compound  symmetry  system  theory  remark  result  measured
Ge7Si3  Imm2  -  HSE06  -  computed smallest direct gap 0.922 eV; hole mass (harmonic mean over directions) 0.132 m_e  -
monoclinic La2C2N4ClF  #6  -  r2SCAN+SOC  -  computed smallest direct gap 3.882 eV  -
rhombohedral Li4AgCl5  #160  -2% uniaxial strain along [1-100]  PBEsol  -  computed smallest direct gap 2.661 eV  -
tetragonal ordered In0.5Al0.5As0.25Sb0.75  #115  -  TPSS  -  computed smallest direct gap 0.225 eV  -
rhombohedral ordered Mg0.5Cd0.5S  #160  +1.5% biaxial strain in the (0001) plane  HSE06  -  computed smallest direct gap 2.941 eV  -
ZrSe2I2  C2/m  +2% biaxial strain in the (001) plane, other dimensions held  HSE06+D3(BJ)  -  computed smallest direct gap 1.853 eV; energy relative to the unstrained cell 5.928 meV/atom; mean in-plane stress, positive in tension 1.504 GPa  -
tetragonal Ca3Ga2O6  #139  at 9 GPa  HSE06  -  computed smallest direct gap 4.513 eV  -
InAl3AsP3  Amm2  -  LDA  -  computed smallest direct gap 1.086 eV  -
rhombohedral ordered In0.375Ga0.625P0.25As0.75  #160  at 3 GPa  r2SCANh+SOC  -  computed smallest direct gap 0.883 eV  -
Cd3STe2  Imm2  -3% biaxial strain in the (001) plane  TASK  -  computed smallest direct gap 1.729 eV  -
tetragonal iron digermanide  #136  -  r2SCAN  -  computed smallest direct gap 1.061 eV  -
tetragonal ordered Mg0.2Cd0.8O  #87  -  TM  doubtful: the gap is so narrow that the bands may be crossed or inverted  computed smallest direct gap 1.216 eV  -
Hg2Zn3SSe4  R3m  -  HSE06  -  computed smallest direct gap 0.949 eV  -
tetragonal ordered Mg0.25Zn0.75O  #121  -0.5% uniaxial strain along [100]  HSE06  -  computed smallest direct gap 3.044 eV  Mg0.25Zn0.75O (alloy, wurtzite, P63mc): band gap 3.8 eV (film, 300 K, optical absorption)
alpha-PbO2-type germanium dioxide  -  +0.75% biaxial strain in the (001) plane  HSEsol  -  computed smallest direct gap 3.801 eV  unstrained GeO2 (rutile, P42/mnm): band gap 4.6 eV
ThOHBr  R-3m  on the lattice of ThOHCl  RS-DDH  -  computed smallest direct gap 5.337 eV  -
tetragonal ordered Ga0.2Al0.8N  #87  +1% uniaxial strain along [001]  HSE06  -  computed smallest direct gap 5.181 eV  -
monoclinic InGa2Sb3  #12  -  HSE06  -  computed smallest direct gap 0.424 eV  -
LuZnAsO  R-3m  -  HISS  -  computed smallest direct gap 1.449 eV  -
tetragonal digallium pentatelluride  #87  -2.4% biaxial strain in the (001) plane  MGGAC  -  computed smallest direct gap 1.616 eV  Ga2Te5 (I4/m): smallest direct gap 1.36 eV (film, optical absorption corrected for scattering)
behierite (BTaO4)  -  -  HSE06  -  computed smallest direct gap 5.295 eV  -
tetragonal Cs2GaF5  #123  -  PBEsol+D3(BJ)  -  computed smallest direct gap 5.720 eV  -
K2NaH2F  Cm  +2.4% biaxial strain in the (001) plane, other dimensions held  GW (G0W0@r2SCAN)  -  computed smallest direct gap 6.262 eV  -
trigonal ordered Rb0.5K1.5NaAs  #156  -3% uniaxial strain along [11-20], other dimensions held  HSE06  -  computed smallest direct gap 0.703 eV; energy relative to the unstrained cell 3.484 meV/atom; uniaxial stress, positive in tension -1.150 GPa  -
rhombohedral cesium hexafluoroaurate  #148  -3% biaxial strain in the (10-10) plane, other dimensions held  LDA  -  computed smallest direct gap 2.287 eV  -
trigonal NaYSe2  #164  -  mBEEF  -  computed smallest direct gap 3.311 eV  -
monoclinic CuBiO2  #12  -  PBEsol  -  computed smallest direct gap 1.134 eV  -
trigonal CdZn2Se3  #156  at 4.5 GPa  HSE06  -  computed smallest direct gap 1.984 eV  -
Zn2Si2PAs3  C2  -  HSE06  -  computed smallest direct gap 1.821 eV  -
rhombohedral Li2TaBiO6  #146  +1% biaxial strain in the (0001) plane  HSE06  -  computed smallest direct gap 3.208 eV  -
Mg2CdO3  C2/c  on the lattice of Mg2ZnO3  HSEsol  -  computed smallest direct gap 3.883 eV  -
tetragonal BeCd3S4  #121  -  HSE06  -  computed smallest direct gap 2.737 eV  -